First-principles data

With LDA, we obtain for tetragonal PtCu3 (space group P4/mmm, tetragonal) a DOS near E_F (about ±0.2 eV) of 0.320 states/eV per atom and a mean magnitude of the group velocity on the Fermi surface of 8.298 10⁵ m/s.
Calculations on ScGe2SbTe5 (space group P3m1) with rev-vdW-DF2 yield a formation energy per atom of -0.4 eV atom⁻¹.
Calculations on orthorhombic Pd5Al3 (space group Pbam, orthorhombic) (-1.5% biaxial strain in the (010) plane) with PBEsol yield a volume per atom of 14 Å^3/atom.
Calculations on tetragonal CoNiSi4 (space group P4/nmm, tetragonal) (+1.8% shear strain between [001] and [100]) with PBEsol yield a DOS near E_F (about ±0.4 eV) of 0.203 states/eV per atom, an energy relative to the unstrained structure of 1.445 meV per atom and a shearing stress of 1.957 GPa.
With PBE+U, we obtain for Eu3Y2Bi3 (space group P63/mcm) a net magnetization of 2.9 μ_B/atom.
Calculations on theta-TaN (space group P-6m2) with PET-OMat-S (machine-learned potential) yield an incompressibility of 341 GPa. As measured, it has a bulk modulus of 351 GPa (powder, in situ high-pressure X-ray diffraction).
Calculations on trigonal ordered Bi2Se0.75S0.25 (space group P3m1, trigonal) (+2.4% uniaxial strain along [0001]) with PET-OMAD-S (machine-learned potential) yield a volume per atom of 30 Å^3/atom.
With PBEsol, we obtain for cubic CsNaNiF6 (space group F-43m, cubic) a frequency of the lowest Γ-point optical mode (negative values denote imaginary frequencies) of -82.03 cm^-1.
With PBE+D3(BJ), we obtain for Bi2STe2 (space group R3m) a theoretical smallest direct gap of 0.585 eV. In experiments on Bi2STe2 (R-3m), the band gap is 0.22 eV (polycrystal, from the Seebeck coefficient against temperature).
Calculations on orthorhombic CoNi2Si6 (space group Immm, orthorhombic) with LAK yield a DOS near E_F (about ±0.2 eV) of 0.124 states/eV per atom.
With PBE, we obtain for AlN (aluminum nitride) (-1.5% uniaxial strain along [11-20]) a frequency of the lowest Γ-point optical mode (negative values denote imaginary frequencies) of 232.7 cm^-1 and an average high-frequency dielectric constant of 4.531. Measurements on unstrained AlN (P63mc) find an electronic permittivity of 4.6.
With r2SCAN+D3(BJ), we obtain for tetragonal CaGeF4 (space group P4/nmm, tetragonal) (remark: doubtful: it includes the strain energy of another functional's geometry) a formation energy per atom of -3.2 eV atom⁻¹.
Calculations on Cd4Te3Se (space group P-43m) with Stillinger-Weber (force field) (remark: without LO-TO splitting) yield an ω_max(Γ) of 228 cm^-1.
Calculations on trigonal ordered Ge0.875Sn0.125 (space group P3m1, trigonal) with PET-OMAD-S (machine-learned potential) yield a formation energy per atom of 0.0 eV atom⁻¹.
Calculations on orthorhombic BaPbTi2O6 (space group Amm2, orthorhombic) with PBE (remark: doubtful) yield a hole eff. mass (directional harmonic avg.) of 1.528 m₀.
Calculations on antifluorite potassium telluride (+0.5% biaxial strain in the (110) plane) with PBE yield an energy relative to the unstrained structure of 0.164 meV per atom and a ⟨σ_∥⟩ (tension positive) of 0.115 GPa.
Calculations on monoclinic Sn2GeSiO8 (space group P2/m, monoclinic) with r2SCAN+D3(BJ) yield a S-wave velocity of the polycrystalline material of 4.514 km s⁻¹ and an elastic Debye temperature θ_D of 690.6 K.
Calculations on tetragonal ordered Hf0.5Ti0.5N (space group P4/mmm, tetragonal) (+1.6% uniaxial strain along [110], other dimensions held) with r2SCAN (remark: without LO-TO splitting) yield an ω_max(Γ) of 565 cm^-1.
Calculations on tetragonal LiMnPO4 (lithium manganese phosphate) (space group P-421m, tetragonal) with LAK (remark: not the ground state) yield a net magnetization of 0.7 μ_B/atom.
Calculations on orthorhombic sodium hydroxide with r2SCAN yield a theoretical energy band gap of 3.4 eV.
With r2SCAN, we obtain for trigonal ordered Ga0.5Al0.5P (space group P3m1, trigonal) a hole eff. mass (directional harmonic avg.) of 0.347 m₀.
Calculations on rhombohedral BiRuO3 (space group R3m, rhombohedral) with MACE-MPA-0 (machine-learned potential) yield a volume per atom of 13 Å^3/atom.
Calculations on orthorhombic BaSrZrTiO6 (space group Pmmm, orthorhombic) with LAK yield a hole eff. mass (directional harmonic avg.) of 1.419 m₀.
With r2SCAN, we obtain for hexagonal SiC (silicon carbide) (space group P-6m2, hexagonal) a theoretical energy band gap of 0.9 eV. As measured, SiC (4H, P63mc) has a band gap of 3.23 eV (indirect).